Computed values

[DFT-r2SCAN] ScInS3 (I41/amd, No. 141): average volume per atom = 23 Å³ per atom
[r2SCAN+U] Zr7WMo8O32 (I-42m): average volume per atom = 10 Å³ per atom
[r2SCAN+U] claudetite II (arsenic trioxide): average volume per atom = 16 Å³ per atom; vs measured: volume 15.74 Å³/atom (diffraction)
[DFT-r2SCAN] NaYOsH6 (F-43m): average volume per atom = 10 Å³ per atom
[DFT-r2SCAN] Re2Fe7 (P-3m1): average volume per atom = 12 Å³ per atom
[DFT-HSE06] TaNbO5 (Pnma, No. 62): average volume per atom = 18 Å³ per atom
[r2SCAN+rVV10] Tl2CdSnTe4 (I-42m, No. 121): average volume per atom = 33 Å³ per atom; vs measured: volume 32.02 Å³/atom (175 K, diffraction)
[DFT-r2SCAN] GeIrTe (Pbca, No. 61): average volume per atom = 20 Å³ per atom
[r2SCAN+rVV10] Mg3TeSe2 (Cc, No. 9): average volume per atom = 28 Å³ per atom
[DFT-r2SCAN] RbNdZnSe3 (Cmcm, No. 63): average volume per atom = 30 Å³ per atom
[r2SCAN+rVV10] Ba7Al4Ge9 (Fmm2, No. 42): average volume per atom = 29 Å³ per atom
[DFT-r2SCAN] Rh2Ga5 (C2/c, No. 15): average volume per atom = 16 Å³ per atom